DFT results

Crystal & Space group & Case & experiment & Method & Remark & Magnetic moment [μ_B/atom] \\
\hline
Mg$_{2}$CuAs$_{2}$O$_{8}$ & P$\bar{1}$, #2 & - & - & HISS & - & 0.1 \\
PuOF & P4/nmm, #129 & (100) slab, 5.9 Å film & - & hybrid DFT (HSE06) & - & 1.7 \\
Co$_{3}$Ni$_{3}$In$_{2}$ & Fmmm, #69 & - & - & MS0 & - & 0.8 \\
half-Heusler MnPtSn & F-43m & - & net moment 1.14 μB/atom & TM & - & 1.2 \\
Sr$_{3}$LaRuZnO$_{8}$ & Amm2, #38 & - & - & hybrid DFT (HSE06) & - & 0.2 \\
Cs$_{2}$RbMnO$_{4}$ & Imm2, #44 & (100) slab, 9.4 Å film & - & hybrid DFT (HSE06) & - & 0.2 \\
VFePt$_{2}$ & Pmmn, #59 & (001) slab, 9.4 Å film & - & DFT (r2SCAN) & doubtful & 0.4 \\
NiPt & P3m1, #156 & (11$\bar{2}$0) slab, 6.7 Å film & - & hybrid DFT (HSE06) & - & 0.7 \\
CoRuPt2Ni3 & Imm2 & - & - & hybrid DFT (HSE06) & doubtful: the cell isn't fully relaxed & 1.1 \\
1T-VS$_{2}$ & - & - & - & r2SCAN+D3(BJ) & - & 0.3 \\
MnIr$_{2}$Ni$_{6}$ & P$\bar{1}$, #2 & (010) slab, 8.5 Å film & - & hybrid DFT (HSE06) & not the ground state & 1.2 \\
TaCo2Ni & I-4m2 & (100) surface, 9.0 Å film & - & vdW-DF-cx & - & 0.3 \\
Ru$_{2}$IrRhCo$_{5}$Pt & Cm, #8 & - & - & vdW-DF-C09 & - & 0.6 \\
YNb$_{2}$B$_{6}$ & - & (10-10) film, about 14 Å thick ({11-20} on the underlying hexagonal axes), with Cr for the outermost Nb & - & HISS & - & 0.2 \\
U$_{3}$Pd$_{2}$PtIn$_{3}$ & P$\bar{6}$, #174 & - & - & optB88-vdW & - & 0.8 \\
FePt$_{3}$Ga & C2/c, #15 & (100) slab, 8.7 Å film & - & r2SCAN+rVV10 & - & 0.8 \\
ScFeSi & I4/mmm, #139 & (100) slab, 9.6 Å film & - & DFT (PBEsol) & - & 0.2 \\
TiNi8 & I4/mmm & (100) surface, 11.1 Å film & - & DFT (PBEsol) & - & 0.3 \\
VFe2Pt2 & - & (001) film, about 8 Å thick ({110} on the underlying tetragonal axes), with Ni for the outermost Pt & - & vdW-DF-C09 & doubtful & 0.8 \\
Fe$_{2}$AlB$_{2}$ & P4/mbm, #127 & - & FeAl0.5B (alloy, Cmmm): saturation moment per atom 0.476 μB (2 K, SQUID saturation magnetization) & hybrid DFT (HSE06) & - & 0.6 \\
DyCuSb$_{2}$ & P4/nmm, #129 & - & - & DFT (PBEsol) & - & 1.2 \\
CoPdNi$_{4}$ & P3m1, #156 & (11$\bar{2}$0) slab, 3.8 Å film & - & AM05 & - & 0.9 \\
Ti$_{10}$Mn$_{8}$FeRu & I4/mmm, #139 & - & - & DFT (PBEsol) & - & 0.2 \\
CsCl-type DyAl & - & (110) slab, 5.0 Å film & - & PBEsol+SOC & - & 2.4 \\
PaCl$_{4}$ & I4$_{1}$/amd, #141 & (110) slab, 11.7 Å film & - & hybrid DFT (HSE06) & - & 0.2 \\
Zr$_{2}$PdNi$_{2}$ & - & (100) film, about 10 Å thick (on the ordered crystal's own axes), with Fe for the outermost Ni & - & DFT (r2SCAN) & - & 0.3 \\
MoMn$_{2}$B$_{4}$ & Immm, #71 & (100) slab, 4.5 Å film & - & hybrid DFT (HSE06) & - & 0.8 \\
SrMnZrN3 & P21/m & (110) surface, 9.0 Å film & - & vdW-DF2 & - & 0.2 \\
EuFe$_{2}$Si$_{2}$ & I4/mmm, #139 & - & - & hybrid DFT (HSE06) & - & 2.4 \\
Hf5Co4Pd & P4/mmm & (101) surface, 9.2 Å film & - & DFT (r2SCAN) & doubtful & 0.5 \\
post-perovskite CaIrO$_{3}$ & - & (110) slab, 6.0 Å film & - & BLYP & doubtful & 0.0 \\
MnCo$_{4}$Ge$_{6}$ & I$\bar{4}$2m, #121 & (001) slab, 12.8 Å film & - & HISS & - & 0.6 \\